Simulation summary

Calculations on a neutral Sn-on-Si antisite (site 1 of 3) in SnSi3C4 in P3m1 (32-atom cell, from the pure elements) with DFT-r2SCAN (remark: doubtful: it includes the strain energy of another functional's geometry) yield a formation energy of 2.6 eV. Calculations on ordered In0.5Ga0.25Al0.25Sb0.375As0.625 in Cm with DFT-r2SCAN (remark: doubtful: so small a gap may close between the k-points) yield a theoretical band gap of 0.0 eV. Calculations on an isolated sheet of PbGeSe2 with rSCAN (remark: doubtful) yield an ionization potential of 5.1 eV. Calculations on the (001) surface plane of rock-salt gallium mononitride in Fm-3m (10.7 Å film) with PET-OMat-S (machine-learned potential) yield a surface energy of 0.8 J/m². Calculations on neutral Al_{Y} in yttrium monoaluminate in Imma (40-atom cell) with DFT-PBEsol yield a mean outward shift of the defect site's first shell of neighbours of -0.275 Å and a largest shift of a host atom of 0.521 Å. Calculations on the (010) surface plane of ruthenium iridium oxide RuIrO4 in Cmmm (12.6 Å film) with DFT (LDA) yield a work function of 6.1 eV. Calculations on neutral V_{In} in ordered CuIn0.5Ga0.5Te2 in I-4 (32-atom cell, from the pure elements) with PBE+D3(BJ) (remark: doubtful: it includes the strain energy of another functional's geometry) yield a formation energy of 1.6 eV. With DFT-PBE, we obtain for the (010) surface plane of barium antimonide BaSb2 in C2/m (5.1 Å film) a theoretical band gap of 0.0 eV. Calculations on WSSe in Cm with PBE+D3(BJ) yield a theoretical band gap of 0.9 eV. Experimentally, WSSe (P3m1) has an optical gap of 1.9 eV (film, 1 layer, 0 K, photoluminescence). With vdW-DF-cx, we obtain for an isolated sheet of YCI in C2/m (2 layers) a work function of 4.5 eV. With DFT-r2SCAN, we obtain for the (100) surface plane of Ti3CN2 in C2/m (4.5 Å film) a work function of 3.7 eV. With DFT-PBEsol, we obtain for the (001) surface plane of palladium diantimonide in C2/c (15.0 Å film) a work function of 4.6 eV.